Sn$_{2}$ZnBeP$_{2}$As$_{2}$ in P1, no. 1
functional: r2SCAN
calculated min. direct gap: 1.148 eV

Ba2SrO3 in Immm, +1.5% uniaxial strain along [010]
functional: DD-r²SCANH
calculated min. direct gap: 4.765 eV

ordered PtS$_{0.5}$Se$_{0.5}$ in P$\bar{4}$m2, no. 115, -3% [110] uniaxial strain
functional: r²SCANh
calculated min. direct gap: 1.206 eV

Bi$_{2}$CdK$_{4}$ in R$\bar{3}$m, no. 166
functional: PBEsol
calculated min. direct gap: 0.453 eV

BiNa$_{2}$AgBr$_{6}$ in R3, no. 146, at the lattice parameters of KNa$_{2}$BiBr$_{6}$
functional: DD-PBE0
calculated min. direct gap: 4.517 eV

ordered BeS$_{0.5}$Se$_{0.5}$ in P$\bar{4}$m2, no. 115, -0.8% [110] uniaxial strain
functional: PBEsol
calculated min. direct gap: 2.516 eV

m-lanthanum niobate, (001) plane strained biaxially by -2.4%
functional: HSE06
calculated min. direct gap: 5.372 eV
observed: LaNbO4 (C2/c): optical gap = 4.35 eV (from a fit that allows for excitons, at an unstated temperature, by diffuse reflectance, on a powder)

YScIn2N4 in R-3m, +1.6% uniaxial strain along [0001]
functional: HSE06
calculated min. direct gap: 2.980 eV

cadmium metaphosphate in P$\bar{3}$1m, no. 162
functional: HSE06
calculated min. direct gap: 6.712 eV

NaBeSb in P4/nmm
functional: r²SCANh
calculated min. direct gap: 1.129 eV

ScYN$_{2}$ in Pmmn, no. 59
functional: HSE06
calculated min. direct gap: 0.984 eV

Zn2Pb2SnS5 in R3m
functional: HSE06
calculated min. direct gap: 0.910 eV

Tl$_{2}$CsI$_{3}$ in P$\bar{3}$m1, no. 164
functional: PBEsol0
calculated min. direct gap: 3.844 eV
VRH shear modulus G: 5.99 GPa
E$_{Hill}$: 15.83 GPa
single-crystal elastic constant C11: 22.45 GPa
single-crystal elastic constant C12: 8.30 GPa
single-crystal elastic constant C13: 13.22 GPa

Ga$_{6}$InP$_{7}$ in Imm2, no. 44
functional: HSE06
calculated min. direct gap: 2.165 eV

CsLiWO4 in I-4
functional: B3PW91
calculated min. direct gap: 6.721 eV

Sn$_{2}$LiNaBr$_{6}$ in R3, no. 146
functional: HSE06
calculated min. direct gap: 3.704 eV
hole effective mass (harmonic mean over directions): 1.013 m_e
VRH shear modulus G: 4.06 GPa
E$_{Hill}$: 10.41 GPa
single-crystal elastic constant C11: 15.59 GPa
single-crystal elastic constant C12: 8.19 GPa

AlGa$_{2}$InSb$_{4}$ in I$\bar{4}$, no. 82
functional: HSE06
calculated min. direct gap: 0.974 eV
hole effective mass (harmonic mean over directions): 0.117 m_e

AlYN$_{2}$ in P3m1, no. 156
functional: HSE06
calculated min. direct gap: 3.612 eV

CsCl-type barium telluride, P = 3 GPa
functional: WC
calculated min. direct gap: 0.750 eV

Ag2SnSeTe2 in Cmc21
functional: HISS+SOC
calculated min. direct gap: 0.637 eV

Mg2Si2PSb3 in C2
functional: HSE06
calculated min. direct gap: 1.390 eV

KC in Immm
functional: MS1
calculated min. direct gap: 3.917 eV

LiAlTe2 in I4/mcm
functional: WC
calculated min. direct gap: 1.173 eV

K$_{2}$N$_{3}$I in P4/mbm, no. 127
functional: HSE06
calculated min. direct gap: 5.210 eV

Zn$_{2}$MgSeTe$_{2}$ in P3m1, no. 156, +3.6% strain along the [0001] axis, no transverse cell relaxation
functional: HSE06
calculated min. direct gap: 1.376 eV

CdAg$_{2}$GeSe$_{2}$Te$_{2}$ in C2, no. 5, -0.5% [010] uniaxial strain
functional: M06-SX
calculated min. direct gap: 0.857 eV

Zn$_{2}$MgS$_{3}$ in P6$_{3}$mc, no. 186, at the lattice parameters of CdZn$_{2}$S$_{3}$
functional: HSE06
calculated min. direct gap: 3.342 eV

Al$_{3}$P$_{2}$Sb in P$\bar{4}$m2, no. 115
functional: TASK
calculated min. direct gap: 1.439 eV

Al$_{3}$NP$_{2}$ in P3m1, no. 156
functional: B3PW91
calculated min. direct gap: 1.344 eV

ordered Cs$_{1.5}$Li$_{1.5}$P in R$\bar{3}$m, no. 166, at the lattice parameters of Cs$_{3}$Li$_{3}$As$_{2}$
functional: HSE06
calculated min. direct gap: 2.130 eV

TiSn$_{4}$S$_{4}$Se$_{6}$ in P3m1, no. 156, (0001) plane strained biaxially by +0.75%
functional: HSE06+D3(BJ)
calculated min. direct gap: 1.068 eV
strain energy per atom: 1.230 meV/atom
mean in-plane stress σ$_{∥}$ (positive = tensile): 1.128 GPa

AlIn$_{5}$P$_{4}$Sb$_{2}$ in P3m1, no. 156, +1.5% strain along the [1$\bar{1}$00] axis, no transverse cell relaxation
functional: PBE0
remark: doubtful
calculated min. direct gap: 0.426 eV